Mo$_{3}$Si$_{5}$C$_{8}$ (space group #156), biaxially strained by +2% in the (10$\bar{1}$0) plane by SCAN => DOS within ~0.4 eV of E$_{F}$ 0.375 states/eV per atom
La$_{4}$CuAlO$_{8}$ (space group #12) by MACE-MPA-0 (machine-learned potential) (remark: without LO-TO splitting) => top zone-centre optical mode 641 cm-1
Zn$_{3}$SeTe$_{2}$ (space group #44) by TPSS => computed electronic band gap 1.23 eV
HfZrS$_{4}$, sheet by WC => ionisation energy 6.45 eV
Mg$_{3}$Zn$_{5}$O$_{8}$ (space group #6), ordered, space group Pm, 46% unlike pairs by DFT-LDA => average volume per atom 11.5 Å³ per atom
alpha-GeTe (space group #160) by PW91 (remark: without LO-TO splitting) => top zone-centre optical mode 138 cm-1 [experiment: highest zone-centre phonon = 122 cm⁻¹ (rhombohedral, A1 mode, Raman)]
TaSbV$_{2}$O$_{10}$ (space group #75), biaxially strained by -0.8% in the (001) plane by GGA-PBEsol => conduction-band effective mass 1.17 m0
TlO$_{4}$Cl (space group #216), under biaxial strain of +2.25% in the (110) plane, other dimensions fixed by DFT-LDA => E$_{strain}$ 3.016 meV per atom, average in-plane stress (tensile positive) 1.184 GPa
ScRuP (space group P-62m) by GGA-PBEsol => ΔE$_{f}$ -1.25 eV atom⁻¹
VSiC$_{2}$ (space group #186) by GGA-PBE => DOS at the Fermi level 0.537 states/eV per atom
CsCl-type TiRu by LAK => average volume per atom 15.0 Å³ per atom [experiment: volume = 14.42 Å³/atom (diffraction)]
ScTeCl, sheet, ε$_{xx}$ = +2%, other strain components zero, x ∥ shortest lattice vector by HSEsol => computed smallest direct gap 2.991 eV
RhCoAl2 (space group P4/mmm) by r²SCAN => average volume per atom 12.3 Å³ per atom
HfSSe, sheet by DFT-LDA (remark: doubtful: it includes the strain energy of another functional's geometry) => ΔE$_{f}$ -1.46 eV atom⁻¹
Bi$_{2}$Te$_{3}$, sheet by GGA-PBE (remark: without LO-TO splitting) => top zone-centre optical mode 144 cm-1
PbSe (space group #63) by rev-vdW-DF2 => a 4.280 angstrom, cell length b 11.99 angstrom, c 4.474 angstrom, ρ 8.278 g/cm^3, average nearest-neighbor distance ⟨d$_{NN}$⟩ 2.847 angstrom, min. NN distance for Pb 2.847 angstrom [experiment: PbSe (cubic, Fm-3m): density = 8.15 g/cm³]
HgB2TiO6 (space group R-3), +1.5% biaxial strain in the (0001) plane by HSE => computed smallest direct gap 4.078 eV
Mg4SSeTe2 (space group #99) by DFT-LDA (remark: doubtful: it includes the strain energy of another functional's geometry) => configurational energy (P4/mmm ordering taken as zero) -33.12 meV per atom
SnGeSe4 (space group I-4) by HSE06@PBE => computed electronic band gap 2.19 eV
Cd$_{6}$SSe$_{2}$Te$_{3}$ (space group #5) by PET-OMAD-S (machine-learned potential) => ΔE$_{f}$ -0.35 eV atom⁻¹
GaAl$_{3}$N$_{4}$ (space group #8), biaxially strained by -0.75% in the (001) plane by GGA-PBEsol => conduction-band effective mass 0.28 m0
MgCd$_{4}$S$_{5}$ (space group #82) by r²SCAN => average volume per atom 24.9 Å³ per atom
Ga$_{3}$AlNAs$_{3}$ (space group #6) by SevenNet-0 (machine-learned potential) => average volume per atom 20.2 Å³ per atom
inverse spinel Cd$_{2}$SnO$_{4}$ (space group #74) by MACE-MPA-0 (machine-learned potential) => ΔE$_{f}$ -1.48 eV atom⁻¹
rocksalt HfN (space group #225), under an applied pressure of 10 GPa by DFT-LDA => DOS within ~0.2 eV of E$_{F}$ 0.284 states/eV per atom, average electron speed at the Fermi level 11.51 10⁵ m/s
CoCl$_{2}$ (space group #12), same cell size and shape as FeCl$_{2}$ by rev-vdW-DF2 => average nearest-neighbor distance ⟨d$_{NN}$⟩ 2.405 angstrom, mean bond length between the Co site and its 6 nearest neighbours 2.427 angstrom
Ba$_{2}$FeNbO$_{6}$ (space group #123), initialized in the P4/mmm phase by HSE (remark: not the ground state) => largest atomic spin magnetic moment 4.236 μB
Zr$_{3}$TaSi$_{8}$ (space group #21) by GGA-PBE => ΔE$_{f}$ -0.54 eV atom⁻¹
Nb$_{3}$MoCrN$_{5}$ (space group #156), under an applied pressure of 3 GPa by r²SCAN => DOS within ~0.2 eV of E$_{F}$ 0.423 states/eV per atom
2H-WTe$_{2}$ (space group #194) by PBE0@PBE => computed smallest direct gap 2.092 eV
SiC (space group #166) by GFN1-xTB (tight binding) (remark: without LO-TO splitting) => top zone-centre optical mode 835 cm-1 [experiment: SiC (3-layer polytype, F-43m): highest zone-centre phonon = 795 cm⁻¹ (Raman)]
VSn$_{2}$S$_{6}$, sheet, biaxially strained in plane by +1% by WC (remark: doubtful) => DOS within ~0.2 eV of E$_{F}$ 0.420 states/eV per atom